Computed values

K2BrCl (R-3m)
functional: r2SCAN+rVV10
volume: 32.6 Å³/atom

Zr₈C₃N₄ (C2/m, No. 12)
functional: PBEsol
volume: 13.0 Å³/atom

Ca₇Zr₈SnB₁₆O₄₈ (R-3, No. 148)
functional: PBE0
volume: 11.5 Å³/atom

GaRh₂ (Pnma, No. 62)
functional: r²SCAN
volume: 13.7 Å³/atom

Rh₇Cr₃ (C2/m, No. 12)
functional: r²SCAN
volume: 13.6 Å³/atom

Ru₅Sc₆ (Immm, No. 71)
functional: r²SCAN
volume: 17.7 Å³/atom

CuGeAsTe (R3m, No. 160)
functional: r2SCANh
volume: 24.3 Å³/atom

Heusler SnTiCo₂
functional: r²SCAN
volume: 13.9 Å³/atom
expt.: volume 13.91 Å³/atom (diffraction)

Bi2MgO4 (C2/m)
functional: r2SCAN+rVV10
volume: 14.7 Å³/atom

SnHgTl₂Se₄ (I-42m, No. 121)
functional: r²SCAN
volume: 29.0 Å³/atom

As₂TeSe₂ (C2/m, No. 12)
functional: r²SCAN
volume: 27.6 Å³/atom

Lu₄Sr₃O₉ (R32, No. 155)
functional: r²SCAN
volume: 15.3 Å³/atom

VSrO₃ (P4/mbm, No. 127)
functional: r2SCAN+U
volume: 11.5 Å³/atom
expt.: VSrO3 (Pm-3m): volume 11.35 Å³/atom (diffraction)

antiperovskite TlNd₃N
functional: r²SCAN
volume: 25.3 Å³/atom

VScSi (P4/nmm, No. 129), ISPIN = 1
functional: r2SCAN+rVV10
volume: 16.5 Å³/atom

Nb₇NiLi₂₄O₂₈ (P1, No. 1)
functional: r²SCAN
volume: 9.8 Å³/atom

Cd₂CsCl₅ (Cmcm, No. 63)
functional: r2SCAN+rVV10
volume: 27.5 Å³/atom

VCo₂Te₂ (Pnma, No. 62)
functional: r2SCAN+rVV10
volume: 18.6 Å³/atom

InCu₆Ge (Pmm2, No. 25)
functional: r2SCAN+rVV10
volume: 12.9 Å³/atom

AgGe₁₂Si₁₆As₃ (P1, No. 1)
functional: r²SCAN
volume: 21.6 Å³/atom

GaZn₂CuTe₄ (I-4, No. 82)
functional: r2SCAN+rVV10
volume: 27.5 Å³/atom

Bi₅MgLa₃ (P6₃/mcm, No. 193)
functional: PBEsol
volume: 29.5 Å³/atom

Zr₆O₂N (Pnnm, No. 58)
functional: LDA
volume: 15.2 Å³/atom

BiCo2O6 (P-31m)
functional: PBEsol
volume: 10.7 Å³/atom